InGa2AsSb2 (space group P3m1, #156), Sn substituting for Sb (Sn_Sb) (next to 1 Ga and 3 In), 1 in every 8 substituted / DFT-r2SCAN / lattice parameter a: 4.302 Å / unit-cell parameter c: 10.78 Å / average of the 4 shortest interatomic distances from the doping site: 2.713 Å / ΔV_atom/V_atom: -0.444 %
barium copper silicide (BaCuSi) (space group P4/nmm, #129), neutral H at an interstitial site (H_i), vs. pure elements, 24 atoms/cell / WC (remark: doubtful: it includes the strain energy of another functional's geometry) / ΔE_f: -0.22 eV
V-Mn-Co compound V3Mn2Co (space group P4/mmm, #123) / DFT-PBEsol / V/N: 11.5 Å³ per atom
Al6As5Sb (space group R3, #146), neutral Sb-on-As antisite defect (Sb_As) (site 3 of 3), vs. pure elements, 48 atoms/cell / r2SCAN-L / ΔE_f: 0.89 eV
V-Co compound VCo3 (space group R-3m, #166), (0001) surface, film thickness 13.9 Å / DFT-PBEsol (remark: doubtful) / electron work function: 5.15 eV
Pd-Au-In compound Pd3Au12In (space group P4/mmm, #123), neutral vacancy on the Pd sublattice (V_Pd) (site 1 of 2), vs. pure elements, 32 atoms/cell / DFT-HSE06 (remark: doubtful: it includes the strain energy of another functional's geometry) / ΔE_f: 1.03 eV
La-Pt compound LaPt (space group Fm-3m, #225), (110) surface, film thickness 8.4 Å / DFT-r2SCAN / mean nearest-neighbour distance: 2.864 Å / slab thickness d between the centres of the outermost atoms: 6.455 Å / shortest interatomic distance d_min: 2.846 Å
Pt6Ga8Si (space group R-3), neutral Ga vacancy (11-fold site), 30-atom cell / HSEsol / density of states N(E) averaged over approximately E_F ± 0.4 eV: 0.192 states/eV per atom
WSSe (space group Pmma, #51), isolated sheet, 1 ML / TASK / calculated direct gap E_g,dir: 1.881 eV; vs lab value: WSSe (alloy, P63/mmc): optical gap = 1.77 eV (1 layer, micro-photoluminescence peak)
AuAl (space group P-31m), Tl substituting for Al, 1 in 18 / r2SCAN+SOC / density of states N(E) averaged over approximately E_F ± 0.4 eV: 0.204 states/eV per atom
SrRu2BGe2 (space group P4/mmm, #123), neutral vacancy on the B sublattice (V_B), vs. pure elements, 24 atoms/cell / DFT-r2SCAN / ΔE_f: -0.86 eV
cesium strontium zinc selenide (Cs2SrZn2Se4) (space group C2/m, #12), (010) surface, film thickness 8.4 Å / WC / valence band maximum below the vacuum level: 4.13 eV
Al₆Ge₅ (space group R3̄c), bismuth incorporated on the aluminum sublattice, 8.33% Bi substitution / DFT-r2SCAN / calculated E_gap (HOMO-LUMO): 0.037 eV
YCoSb2 (space group P4/nmm), (100) surface, 8.5 Å film / PBEsol+DMFT / largest paramagnetic-state d-shell local moment at long times: 0.497 μB / largest instantaneous d-shell moment m_inst: 1.456 μB / m*/m_band: 1.641
Ag-Cu-Al-In compound Ag9Cu9Al17In (space group R3m, #160) / DFT-HSE06 / density of states N(E) averaged over approximately E_F ± 0.4 eV: 0.243 states/eV per atom
calcium silver gallium sulfide (CaAg2GaS4) (space group I-42m, #121), (100) surface, film thickness 13.6 Å / DFT-r2SCAN / electron work function: 6.41 eV